Computed values

With r2SCAN, averaged at 300 K, over all directions, we obtain for cubic BaSnO3 (Pm-3m) a mean hole effective mass mh* of 1.94 m_e.

With r²SCAN, we obtain for Rb2MnCl6 (Fm-3m) a ΔHf of -1.75 eV/atom.

Calculations on TiWNi6 (Pmm2) with r²SCAN yield a magnetic moment per atom of 0.00 Bohr magnetons per atom.

With r²SCAN, we obtain for a (01-11) slab of alpha-B2O3 a surface energy of 0.38 J m⁻². In experiments on B2O3 (phase not stated), the mean surface energy is 0.096 J/m² (solid).

With r2SCAN's bands with HSE06's correction to the gap (with spin-orbit coupling), we obtain for wurtzite-stannite Cu2CdGeS4 (Pmn21) (temperature: 300, carriers: holes, doping: 19) a bandgap calculated with spin–orbit coupling (SOC) of 1.66 eV. In the lab, Cu2CdGeS4 (Pmn21) shows a band gap of 2.05 eV (orthorhombic).

Calculations on Cs4MgF6 (R-3c) with HSE06 yield a theoretical bandgap of 7.22 eV.

With r2SCAN+U, we obtain for Sr2La2Cu3FeO10 (Pbam) a shear modulus G of 65 GPa and a modulus of elasticity of 170 GPa.

With r2SCAN+U, we obtain for 4H-BaMnO3 (remark: without scattering by spins) an a-axis lattice thermal conductivity κ_lat at room temperature (r2SCAN+U, phonon BTE) of 6.38 W m⁻¹ K⁻¹, a lattice contribution to the thermal conductivity along b at room temperature (Peierls–Boltzmann equation, r2SCAN with a Hubbard U correction) of 6.38 W m⁻¹ K⁻¹, a lattice thermal conductivity along the c axis at room temperature (BTE, r2SCAN+U) of 7.00 W m⁻¹ K⁻¹, a maximum directional κL at room temperature from the r2SCAN+U phonon Boltzmann transport equation of 7.00 W m⁻¹ K⁻¹ and a r2SCAN+U BTE mean phonon thermal conductivity at room temperature neglecting phonon-isotope scattering of 6.62 W m⁻¹ K⁻¹.

With r²SCAN, we obtain for Sr3SiO5 (P63mc) a magnetic moment per atom of 0.00 Bohr magnetons per atom.

Calculations on In2SnTe (I-42d) with r²SCAN yield an electron-phonon coupling strength calculated with r2SCAN at a hole concentration of 0.05 per atom of 0.435, a logarithmic average phonon frequency ω_log at 0.05 holes per atom in r2SCAN of 7.5 meV, a Tc (anisotropic, r2SCAN, 0.05 holes/atom) of 0.4 K and a r2SCAN-calculated critical temperature for superconductivity at a hole doping level of 0.05 per atom of 0.4 K.

Calculations on a (0001) slab of CdWN2 (P63/mmc) with r²SCAN yield a surface energy of 0.95 J m⁻².

With Boltzmann equation in PET-OMat, on a structure that the potential relaxed and DFT didn't, we obtain for CuCrO4 (P-1) (temperature: 300, grain: 20) (remark: without scattering by spins) a κph,b (300 K, MLIP + BTE) of 2.01 W m⁻¹ K⁻¹, a κL along c at room temperature (MLIP-BTE) of 2.45 W m⁻¹ K⁻¹ and a direction-averaged κL for 20 nm grains at room temperature from the phonon BTE with an MLIP of 1.53 W m⁻¹ K⁻¹.

Calculations on Tb6As5 (C2/m) with r²SCAN yield a shear modulus G of 49 GPa and a modulus of elasticity of 119 GPa.

Calculations on B1 GaN with HSE06 yield a theoretical minimum direct band gap of 4.14 eV. As measured, GaN (2H, P63mc) has a band gap of 3.4 eV.

With r²SCAN, we obtain for a (110) slab of B20 MnSi (P213) a surface energy of 1.83 J m⁻².

Calculations on HfAs2 (Pnma) with rev-vdW-DF2 yield an average volume per atom of 18.8 Å^3/atom.

Calculations on tetradymite-type Sb2Te2Se with HSE06+D3 yield a HSE06 maximum zone-center phonon frequency without the non-analytical term correction of 196 cm-1 and a Raman shift of the strongest line from 150 to 450 cm⁻¹ calculated with HSE06 of 196 cm-1. In experiments on it, the highest zone-centre phonon is 168 cm⁻¹ (rhombohedral tetradymite-type, 300 K, polarised micro-Raman).

With r²SCAN, we obtain for Hf3MoZn2 (P-3m1) a ΔHf of -0.21 eV/atom.

Calculations on CaCd2Se3 (Cc) with r²SCAN yield a mass density of 4.50 g/cc, an energy above the lowest-energy combination of other phases of 119 meV per atom and an energy of cohesion of 3.13 eV/atom.

Calculations on Bi2OSe2 (P4/nmm) with Boltzmann equation in r2SCAN+rVV10 yield a proportion of κL due to wave-like phonon tunnelling at room temperature (Boltzmann equation, r2SCAN) of 10.44 %, a mean phonon Γ/ω at room temperature (r2SCAN BTE) of 5.68 % and a mean κ_lat at room temperature obtained by solving the phonon Boltzmann equation with r2SCAN force constants of 1.84 W m⁻¹ K⁻¹.

With r²SCAN, we obtain for Ta5As4 (I4/m) a shear modulus G of 80 GPa and a modulus of elasticity of 200 GPa.

Calculations on K2SnTe2 (Cmc21) with G0W0 from r2SCAN (with r2SCAN's spin-orbit coupling added) yield a theoretical spin-orbit-corrected G0W0 minimum direct gap of 2.11 eV and a theoretical G0W0+SOC direct–fundamental gap difference of 0.05 eV.

Calculations on Li2VSiO5 (P4/nmm) with HSE06, on the structure from r2SCAN+U, of the electrons alone, at long wavelengths yield a birefringence of 0.044 and a refractive index n of 1.785.

Calculations on chalcopyrite LiInTe2 with r²SCAN yield a κL along a at room temperature (BTE, r2SCAN) of 4.63 W m⁻¹ K⁻¹, a phonon thermal conductivity along b at room temperature from r²SCAN Boltzmann transport calculations of 4.63 W m⁻¹ K⁻¹, a κL along c at room temperature (r2SCAN-BTE) of 6.37 W m⁻¹ K⁻¹, a phonon mean free path at 50% cumulative lattice thermal conductivity at room temperature (BTE, r2SCAN) of 144.2 nm, an average lattice thermal conductivity κL at room temperature without isotope scattering (Boltzmann transport equation, r2SCAN) of 5.31 W m⁻¹ K⁻¹ and a r2SCAN BTE 4ph share of heat-carrying phonon scattering at room temperature of 22.4 %.